Simulation summary

According to DFT-PBEsol, MgZrO3 in R-3c (remark: without LO-TO splitting) has a highest optical phonon frequency at Γ of 745 cm^-1.
According to OFR2, Nb2PtAl3 in P63/mmc has a formation enthalpy of -0.7 eV atom⁻¹.
According to PBEsol+U, Fr2MoAgI6 in Fm-3m has an atomic volume of 38 Å³/atom.
According to DFT (LDA), wurtzite-derived Mg2PN3 ((100)-plane biaxial strain: +1%) has a calculated bandgap of 3.5 eV. In experiments on unstrained Mg2PN3 (Cmc21), the band gap is 5.3 eV (powder, N K-edge X-ray emission and absorption spectroscopy).
According to r2SCAN+SOC, TaWCN in Pmm2 has a formation enthalpy of -0.7 eV atom⁻¹.
At the DFT-HSE06 level, BaS3 in Aea2 shows a calculated bandgap of 2.2 eV. Experimentally, BaS3 (P-421m) has an optical gap of 2.6 eV (give or take 0.1, at room temperature, from a Tauc plot of transmittance, on a polycrystalline film).
According to DFT-PBEsol, Cd3AsBr3 in Pm has a formation enthalpy of -0.6 eV atom⁻¹.
At the PET-MAD-S 1.6 (machine-learned potential) level, Ga2Al2N3As in P3m1 ((0001)-plane biaxial strain: +2%) shows a strain energy per atom of 8.281 meV/atom and an average in-plane stress (σxx + σyy)/2 (tensile > 0) of 4.943 GPa.